First-principles data

Ca3Ni2Ga3 (space group C2/m), (010) surface, 8.2 Å film | HSEsol | calculated band gap 0.00 eV
YTi2Co3 (space group P4/mmm) | BEEF-vdW | calculated band gap 0.00 eV
SnSe (space group No. 139) | mBEEF (remark: doubtful: so small a gap may close between the k-points) | calculated band gap 0.08 eV [experiment: SnSe (orthorhombic distorted rock salt): band gap = 0.9 eV (300 K, indirect)]
GaCuNb4C2(11-20) (space group No. 187), thickness t = 4.7 Å | HSE12s | calculated band gap 0.00 eV
KNaSmTaO5 (space group P4/nmm), (100) surface, 5.7 Å film | HSE06 | calculated band gap 4.09 eV
Ta2Ti4C5 (space group No. 12) | PBEsol+DMFT | calculated band gap 0.00 eV
Zn6TaTi2(10-10) (space group No. 191), thickness t = 6.3 Å | PBEsol+DMFT | calculated band gap 0.00 eV
AlCo3 (space group No. 225) | PBEsol | calculated band gap 0.00 eV
SnNbS2Se2 (space group No. 2) | PBEsol+DMFT | calculated band gap 0.00 eV
Nb2Ta2Ti(110) (space group No. 12), thickness t = 8.7 Å | r²SCAN | calculated band gap 0.00 eV
PbO (space group Pnma), sheet, 4 layers | r2SCAN+rVV10 | calculated band gap 2.15 eV [experiment: bulk PbO (tetragonal alpha-PbO, P4/nmm): band gap = 1.9 eV (optical measurement)]
AgRuSrP(100) (space group No. 129), thickness t = 6.0 Å | mBEEF | calculated band gap 0.00 eV
BaSbP2 (space group C2/m) | HSE06 | calculated band gap 0.00 eV
Ni2CuAl2 (space group R3m) | LDA | calculated band gap 0.00 eV
AlInPSb (space group No. 9) | SCAN | calculated band gap 1.27 eV
GaFrS2(100) (space group No. 15), thickness t = 10.3 Å | HSE06 | calculated band gap 3.36 eV
CrWO4(010) (space group No. 65), thickness t = 6.7 Å | HSE03 (remark: not the ground state) | calculated band gap 0.00 eV
NaBGeO4 (space group I-4) | mBEEF | calculated band gap 5.34 eV
Al3Co2RhHf3(10-10) (space group No. 189), thickness t = 11.9 Å | HSE06 | calculated band gap 0.00 eV
AgAuIn2Te8 (space group P-1) | r2SCAN+SOC | calculated band gap 0.00 eV
MgCd3Zn2S6 (space group P31m), (10-10) surface, 17.9 Å film | PBEsol | calculated band gap 1.90 eV
SnLa2Ge2 (space group No. 127) | HSE06 | calculated band gap 0.00 eV
NbTiHf2N4 (space group No. 119) | r2SCAN+SOC | calculated band gap 0.00 eV
ZnAgPO4(100) (space group No. 82), thickness t = 10.2 Å | HSE06 | calculated band gap 3.83 eV